DFT (LDA) predicts that the YNbO$_{4}$ (001) surface (space group P2/c) (5.3 Å thick film) has an electron affinity of 3.33 eV.

DFT-PBE predicts that the PbSnSSe (11-20) surface (space group R3m) (6.4 Å thick film) has an electron affinity of 3.91 eV.

DFT-PBEsol gives the SiSn (010) surface (space group Amm2) (8.4 Å layer with hydrogen surface passivation) an electron affinity of 3.51 eV.

DFT-PBEsol predicts that the ScInN$_{2}$ (001) surface (space group I4$_{1}$/amd) (6.8 Å thick film) has an electron affinity of 3.78 eV.

DFT-PBE predicts that a 2D form of SnGeBi$_{2}$Sb$_{2}$Te$_{8}$ (remark: doubtful) has an electron affinity of 4.25 eV.

LAK gives a 2D form of Sc$_{2}$Te$_{3}$ (space group R-3m) (2-layer-thick film) an electron affinity of 4.72 eV.

DFT-PBE gives a (110) film of SiS2 (about 14 Å thick, with Se for the outermost S) an electron affinity of 4.21 eV.

PBE0@PBE predicts that a (11-20) film of AlBN2 (about 7 Å thick (on the ordered crystal's own axes), with In for the outermost Al) has an electron affinity of 2.79 eV.

DFT (LDA) predicts that a sheet of In4Te3S (remark: doubtful) has an electron affinity of 3.82 eV.

hybrid DFT (HSE06) predicts that the (11-20) surface of β-NaS (space group P63/mmc) (4.5 Å film) has an electron affinity of 1.46 eV.

WC gives the delafossite LaCuO$_{2}$ (10-10) surface (6.7 Å thick film) an electron affinity of 3.59 eV.

HSE06@PBE predicts that the CdPbSSe (11-20) surface (space group R3m) (4.1 Å thick film) has an electron affinity of 3.03 eV.

DFT-PBE gives the BaSr$_{4}$O$_{5}$ (010) surface (space group Immm) (10.4 Å thick film) an electron affinity of 1.12 eV.

DFT-PBEsol gives the SrInAl$_{2}$Sb (11-20) surface (space group P3m1) (4.5 Å thick film) an electron affinity of 3.47 eV.

HSE06@PBE gives the GaAlO$_{3}$ (11-20) surface (space group R-3) (9.8 Å thick film) an electron affinity of 4.32 eV.

DFT (r2SCAN) predicts that a 2D form of SnSi$_{3}$H (outermost H replaced by Cl) has an electron affinity of 5.03 eV.

DFT-PBEsol predicts that the MgO (110) surface (space group Fm-3m) (13.4 Å thick film) has an electron affinity of 2.52 eV. Measurements on MgO (Fm-3m) find an electron affinity of 0.85 eV.

DFT (LDA) predicts that a 2D form of Zr$_{3}$S$_{4}$Se$_{2}$ has an electron affinity of 5.49 eV.

DFT (r2SCAN) gives the (11-20) surface of Pb2TeS (space group R-3m) (8.9 Å film) an electron affinity of 3.46 eV.

PW91 gives the SnGeSeTe (010) surface (space group R3m) (6.3 Å thick film) an electron affinity of 4.26 eV.

DFT (r2SCAN) gives the cubic RbBH$_{4}$ (001) surface (space group F-43m) (10.4 Å thick film) an electron affinity of 0.49 eV.

DFT-PBEsol predicts that the alpha-quartz GeO$_{2}$ (0001) surface (space group P3$_{2}$21) (9.5 Å thick film) has an electron affinity of 4.72 eV.

HSE06@PBE predicts that the InAl$_{2}$PAs$_{2}$ (010) surface (space group Cm) (6.1 Å thick film) has an electron affinity of 4.68 eV.

vdW-DF-cx predicts that a (001)-oriented film of AgCl (film thickness ~11 Å) has an electron affinity of 4.50 eV.

DFT (LDA) gives a 2D form of Sb$_{2}$Se$_{3}$ (space group Pnma) (1 layer thick) an electron affinity of 4.44 eV. As measured, Sb2Se3 (Pnma) has an electron affinity of 4.15 eV.

BLYP gives the (11-20) surface of GaAlAs2 (space group R3m) (10.0 Å film) an electron affinity of 3.79 eV.

hybrid DFT (HSE06) predicts that the Mg$_{4}$S$_{2}$SeTe (11-20) surface (space group P3m1) (10.5 Å thick film) has an electron affinity of 2.95 eV.

HSE06@PBE gives the BC$_{2}$N (110) surface (space group P222$_{1}$) (5.1 Å thick film) an electron affinity of 3.83 eV.

PW91 gives the (11-20) surface of CdMnSe2 (space group R3m) (8.6 Å film) an electron affinity of 4.42 eV.

DFT (r2SCAN) predicts that the (11-20) surface of ScAlN2 (space group P3m1) (10.0 Å film) has an electron affinity of 1.77 eV.

hybrid DFT (HSE06) predicts that a 2D form of BiSbSTe$_{2}$ (space group R3m) (2-layer-thick film) (remark: doubtful) has an electron affinity of 5.68 eV.

DFT-PBEsol predicts that a 2D form of orthorhombic GeSe (1 layer thick) has an electron affinity of 3.54 eV. In the lab, GeSe (Pnma) shows an electron affinity of 4.27 eV (ionisation energy less the band gap).